Computed values

Within LAK, CSi7 (Amm2) (remark: doubtful: it includes the strain energy of another functional's geometry) is found to have an energy of formation of 0.23 eV per atom. Within PET-MAD-S 1.6 (machine-learned potential), GeSn4SeTe4 (I4mm) is found to have an energy of formation of -0.24 eV per atom. Within r2SCAN meta-GGA, Sn2HfSr3O9 (P4/mmm) is found to have an energy of formation of -2.90 eV per atom. zirconium(IV) telluride (P-3m1) was studied in DFT-LDA, where its energy of formation equals -0.91 eV per atom. As measured, it has a formation enthalpy of -294.1 kJ/mol (powder, 298.15 K, fluorine combustion calorimetry). Within MACE-MPA-0 (machine-learned potential), CoCuAl4 (P4/mmm) is found to have an energy of formation of -0.24 eV per atom. ZnSn3O4 (I4mm) was studied in PBE+D3(BJ), where its energy of formation equals -1.27 eV per atom. Au3Zn (Pm-3m) was studied in DFT (PBE), where its energy of formation equals -0.13 eV per atom. Within DFT-LDA, PbGe3 (P-4m2) is found to have an energy of formation of 0.15 eV per atom.